Simulation summary

[LDA] MgMnCuPt in F-43m (remark: not the ground state): net spin moment = 0.94 μB/atom
[HSE06] NbW3Co8 in P-4m2: net spin moment = 1.47 μB/atom
[LDA] Cu2ZnGeTe4 in I-42m (remark: doubtful: it includes the strain energy of another functional's geometry): ΔEf = -0.13 eV/atom
[TASK] Cd3MnTe4 in R3m, collinear AFM, moments changing sign from one (0001) plane to the next: net spin moment = 0.00 μB/atom
[r²SCAN] alpha-MoB: a-axis length = 3.115 Å, c lattice constant = 16.97 Å, density ρ = 8.613 g/cm3, mean nearest-neighbour (NN) spacing = 2.089 Å, shortest B–neighbor distance in the first coordination shell = 1.865 Å, longest B bond length in the first coordination shell = 1.865 Å; vs observed: a = 3.1, c = 16.97 Å (tetragonal), density 8.77 g/cm³ (tetragonal, X-ray density)
[PBEsol] LaPtAlGe in Cmcm: ΔEf = -1.03 eV/atom
[HSE06] Ti2W10Al3Cu in Fmm2, +4.5% equibiaxial strain in (001), other strain components zero: DOS within ~0.4 eV of EF = 0.600 states/eV per atom, strain energy per atom = 101.8 meV atom⁻¹, mean in-plane stress (negative in compression) = 21.39 GPa
[RPA@r²SCAN] Pt2CuZn in Fm-3m (remark: doubtful: it includes the strain energy of another functional's geometry): E − E(I4/mmm) = -4.33 meV atom⁻¹
[HSE06] beta-cristobalite SiO2 in I-42d, +1.2% biaxial strain in the (100) plane: calculated lowest direct band-gap energy E_dir = 7.449 eV, strain energy per atom = 1.052 meV atom⁻¹, mean in-plane stress (negative in compression) = 1.313 GPa; vs observed: unstrained SiO2 (P42/mnm): optical gap 8.75 eV (single crystal, 290 K, optical absorption threshold)
[r²SCAN] Co12Ag3Pd in P-6m2: DOS within ~0.4 eV of EF = 0.793 states/eV per atom, spin polarization near the Fermi level = -66.07 %, maximum site-projected spin moment = 1.940 Bohr magnetons
[TASK] Na2ZnSiTe4 in I-4, pressurized to 2 GPa: conduction-band effective mass = 0.89 mₑ
[HSE06] GdSCl in P4/nmm: calculated E_gap = 1.88 eV